Computed values

[SCAN] delafossite PdCrO2: C33 = 563 GPa, C44 = 52.3 GPa, C66 = 78.9 GPa
[DFT-PBEsol] cubic Laves phase ZrMo2: C33 = 271 GPa, C44 = 66.2 GPa, C66 = 66.2 GPa
[HSE06+D3] xenotime TmPO4: C33 = 410 GPa, C44 = 89.1 GPa, C66 = 22.1 GPa [measured: C44 67 GPa (zircon, earlier measurement), C66 16 GPa (zircon, earlier measurement)]
[PBE0] ScF3 (space group Pm-3m): C33 = 254 GPa, C44 = 19.4 GPa, C66 = 19.4 GPa
[BEEF-vdW] Tl3AsSe3 (space group R3m, no. 160): C33 = 17.3 GPa, C44 = 4.3 GPa, C66 = 3.8 GPa [measured: C33 37.2 GPa (acoustic velocity), C44 8.15 GPa (acoustic velocity)]
[PBE0] D024 TiNi3: C33 = 384 GPa, C44 = 94.6 GPa, C66 = 114 GPa
[RPBE] Eu (space group Im-3m, no. 229): C33 = 18.0 GPa, C44 = 15.7 GPa, C66 = 2.2 GPa
[MS2] D03 Fe3Ga: C33 = 225 GPa, C44 = 145 GPa, C66 = 145 GPa
[r2SCAN0] AlB2-type TaB2: C33 = 511 GPa, C44 = 234 GPa, C66 = 269 GPa
[B3LYP] B1 TaC: C33 = 688 GPa, C44 = 194 GPa, C66 = 194 GPa [measured: C44 153 GPa (B1, single crystal, ultrasonics)]
[vdW-DF2] rutile GeO2 (space group P42/mnm): C33 = 430 GPa, C44 = 113 GPa, C66 = 202 GPa [measured: C33 599.4 GPa (single crystal, ultrasonics), C44 161.5 GPa (rutile structure, 298 K), C66 258.4 GPa (single crystal, ultrasonics)]
[r2SCAN+D3] Cr3Si (space group Pm-3n): C33 = 425 GPa, C44 = 157 GPa, C66 = 157 GPa [measured: C44 129 GPa]
[HSEsol] α-WB: C33 = 666 GPa, C44 = 262 GPa, C66 = 293 GPa
[r2SCAN+D3] rhombohedral PrAlO3: C33 = 442 GPa, C44 = 133 GPa, C66 = 116 GPa
[B3LYP] hexagonal WC (space group P-6m2): C33 = 988 GPa, C44 = 305 GPa, C66 = 245 GPa [measured: C33 972 GPa (single crystal), C44 328 GPa (single crystal, ultrasonic pulse-echo)]
[revPBE] zincblende CdS: C33 = 62.0 GPa, C44 = 25.4 GPa, C66 = 25.4 GPa
[BEEF-vdW] alpha-B6O: C33 = 463 GPa, C44 = 179 GPa, C66 = 233 GPa
[DFT-PBE] orthorhombic K2SO4: C33 = 43.9 GPa, C44 = 6.9 GPa, C66 = 16.2 GPa
[r2SCAN+D3] LiI (space group Fm-3m): C33 = 41.1 GPa, C44 = 16.8 GPa, C66 = 16.8 GPa [measured: C44 13.5 GPa (single crystal, 298 K)]
[vdW-DF2] TbIG (Tb3Fe5O12): C33 = 225 GPa, C44 = 64.6 GPa, C66 = 64.6 GPa
[vdW-DF3-opt2] palmierite-type Sr3(PO4)2: C33 = 206 GPa, C44 = 48.2 GPa, C66 = 47.3 GPa
[DFT-PBE] Ti2GeC MAX phase: C33 = 288 GPa, C44 = 116 GPa, C66 = 105 GPa
[r2SCANh] braunite (Mn7SiO12): C33 = 330 GPa, C44 = 81.7 GPa, C66 = 56.0 GPa
[DFT-HSE06] rocksalt EuSe (space group Fm-3m, no. 225): C33 = 105 GPa, C44 = 23.0 GPa, C66 = 23.0 GPa [measured: C44 22.8 GPa (cubic, 77 K)]